First-principles data

When rhombohedral BiFeO3 is calculated with DFT-PBEsol, the atomic volume is 12.1 Å3/atom. Experiment gives it a volume of 12.36 Å³/atom (296 K, diffraction).
When Ge2BiSbTe5 (Cm) is calculated with DFT-r2SCAN, the atomic volume is 32.9 Å3/atom.
We ran DFT-PBEsol on Rb2NiO2 (I4/mmm, no. 139) and found that its atomic volume is 22.1 Å3/atom. Experimentally, it has a volume of 22.82 Å³/atom (diffraction).
We ran DFT-r2SCAN on Ba2CaSe3 (P-3m1, no. 164) and found that its atomic volume is 33.0 Å3/atom.
When Nb5Cr (Cmmm, no. 65) is calculated with MACE-MPA-0 (machine-learned potential), the atomic volume is 17.1 Å3/atom.
When Ga2AlP2Sb (Imm2, no. 44) is calculated with DFT-r2SCAN, the atomic volume is 23.0 Å3/atom.
We ran DFT-r2SCAN on Nb4Pt (Fmmm, no. 69) and found that its atomic volume is 17.4 Å3/atom.
We ran DFT-PBEsol on TiNbNi2Zn2 (P-3m1) (at 5 GPa) and found that its atomic volume is 12.8 Å3/atom.
When Be2Nb (P6/mmm, no. 191) is calculated with DFT-r2SCAN, the atomic volume is 11.6 Å3/atom.
We ran PET-OMat-S+D3(BJ) (machine-learned potential) on KMgAuSe2 (P2/c, no. 13) and found that its atomic volume is 26.4 Å3/atom.
We ran BLYP on zinc-blende CdSe (F-43m, no. 216) (under biaxial strain of -3% in the (110) plane) and found that its atomic volume is 30.1 Å3/atom. Experimentally, unstrained CdSe (P63mc) has a volume of 28.05 Å³/atom (diffraction).
We ran MACE-MPA-0 (machine-learned potential) on In3Ga2P3Bi2 (R3m, no. 160) and found that its atomic volume is 28.6 Å3/atom.
We ran N12 on KCaBN2 (I-4m2, no. 119) and found that its atomic volume is 20.2 Å3/atom.
We ran DFT-PBEsol on LiSrAs (P-6m2, no. 187) and found that its atomic volume is 23.5 Å3/atom. Experimentally, LiSrAs (Pnma) has a volume of 23.13 Å³/atom (295 K, diffraction).
When TiSi (P4/mmm, no. 123) is calculated with MS2, the atomic volume is 14.3 Å3/atom.
When PbSi5C6 (P-4m2, no. 115) is calculated with GFN1-xTB (tight binding), the atomic volume is 12.1 Å3/atom.
When As4Se3 (R-3m, no. 166) (at a pressure of 1.5 GPa) is calculated with MACE-MPA-0+D3(BJ) (machine-learned potential), the atomic volume is 21.7 Å3/atom.
We ran DFT-r2SCAN on Ga4B3P7 (R3m, no. 160) and found that its atomic volume is 16.5 Å3/atom.
We ran PET-OMAD-S (machine-learned potential) on ordered Ga0.25Al0.75P0.25As0.75 (Cm, no. 8) (under biaxial strain of -0.5% in the (010) plane) and found that its atomic volume is 22.1 Å3/atom.
We ran DFT-r2SCAN on CaLaPd2As2 (P-3m1, no. 164) (uniaxial strain ε = +1.2% along [11-20]) and found that its atomic volume is 21.9 Å3/atom.
We ran DFT-r2SCAN on LaPd2Au4 (I4/mmm, no. 139) and found that its atomic volume is 19.2 Å3/atom.
When V (Im-3m, no. 229) (uniaxial strain ε = +1.5% along [111]) is calculated with BLYP, the atomic volume is 13.9 Å3/atom. In experiments on unstrained V (Im-3m), the volume is 13.88 Å³/atom (diffraction).
We ran DFT-HSE06 on Sr2PtH4 (I4/mmm, no. 139) and found that its atomic volume is 14.8 Å3/atom.
We ran rVV10 on CSe (Pnma, no. 62) and found that its atomic volume is 25.6 Å3/atom.
When TiCu3 (P4/mmm, no. 123) is calculated with DFT-r2SCAN (remark: doubtful), the atomic volume is 13.1 Å3/atom.
We ran MACE-MPA-0 (machine-learned potential) on Ga3AlSb2PN (Pm) (remark: doubtful: it relaxed to a cell whose proportions differ from the given one's by over 8%) and found that its atomic volume is 21.2 Å3/atom.
When SrTaF7 (P21/m, no. 11) is calculated with r2SCAN+D3(BJ)-ATM, the atomic volume is 13.0 Å3/atom.
We ran MACE-MPA-0 (machine-learned potential) on La3FeBi (R3m, no. 160) and found that its atomic volume is 29.8 Å3/atom.
When Be3Hg2SSe4 (R3m) is calculated with DFT-PBEsol, the atomic volume is 20.5 Å3/atom.
We ran PET-OMat-S (machine-learned potential) on TaIrGe (F-43m) and found that its atomic volume is 18.2 Å3/atom.
When HfSn2Se6 (C2/m, no. 12) is calculated with rVV10, the atomic volume is 26.8 Å3/atom.
We ran DFT-HSE06 on ordered Mg0.2Cd0.2Zn0.6O (R3m, no. 160) and found that its atomic volume is 12.7 Å3/atom.